## Te in No. 148, pressure: 1.5 GPa
DFT-LDA results
remark: without LO-TO splitting
top optical phonon: 130 cm-1
measured: Te (P3221) at ambient pressure: highest zone-centre phonon 141 cm⁻¹ (Raman at room temperature)

## GaAl<sub>4</sub>PSb<sub>4</sub> in No. 160, ε<sub>biax</sub> = +1% in the (0001) plane
r²SCAN results
remark: without LO-TO splitting
top optical phonon: 419 cm-1

## wolframite-type GaTaO<sub>4</sub>, ε<sub>biax</sub> = -2.4% in the (001) plane
GGA-PBEsol results
remark: without LO-TO splitting
top optical phonon: 853 cm-1

## RbK2InCl4 in P2/m, No. 10
DFT-LDA results
remark: without LO-TO splitting
top optical phonon: 169 cm-1

## F in R-3m, at 3 GPa
BLYP+D3 results
remark: without LO-TO splitting
top optical phonon: 907 cm-1

## TaMo5 in Cmmm
PET-OMat-S (machine-learned potential) results
remark: without LO-TO splitting
top optical phonon: 257 cm-1

## Ca<sub>2</sub>AgAu<sub>4</sub>Sb<sub>3</sub> in No. 115
PET-MAD-S 1.6 (machine-learned potential) results
remark: without LO-TO splitting
top optical phonon: 196 cm-1

## LiCaZnF<sub>6</sub> in No. 149, at the lattice parameters of LiSrZnF<sub>6</sub>
PET-MAD-S 1.6 (machine-learned potential) results
remark: without LO-TO splitting
top optical phonon: 419 cm-1

## MoZn<sub>2</sub>Al in No. 123
GGA-PBEsol results
remark: without LO-TO splitting
top optical phonon: 340 cm-1

## Al<sub>5</sub>As<sub>4</sub>Sb in No. 119, under uniaxial strain of +1% in the [001] direction
r²SCAN results
remark: without LO-TO splitting
top optical phonon: 384 cm-1

## Ir2InGa in P4/mmm
r²SCAN results
remark: without LO-TO splitting
top optical phonon: 228 cm-1

## LuPd<sub>4</sub>In in No. 216
SevenNet-0 (machine-learned potential) results
remark: without LO-TO splitting
top optical phonon: 273 cm-1

## InGaAlN<sub>3</sub> in No. 25
GGA-PBEsol results
remark: without LO-TO splitting
top optical phonon: 725 cm-1

## Hf<sub>2</sub>Ta<sub>3</sub>Rh in No. 166
GGA-PBEsol results
remark: without LO-TO splitting
top optical phonon: 263 cm-1

## NbV<sub>2</sub>C<sub>2</sub> in No. 166
HSE results
remark: without LO-TO splitting
top optical phonon: 663 cm-1

## SrTe in P63/mmc
GGA-PBEsol results
remark: without LO-TO splitting
top optical phonon: 164 cm-1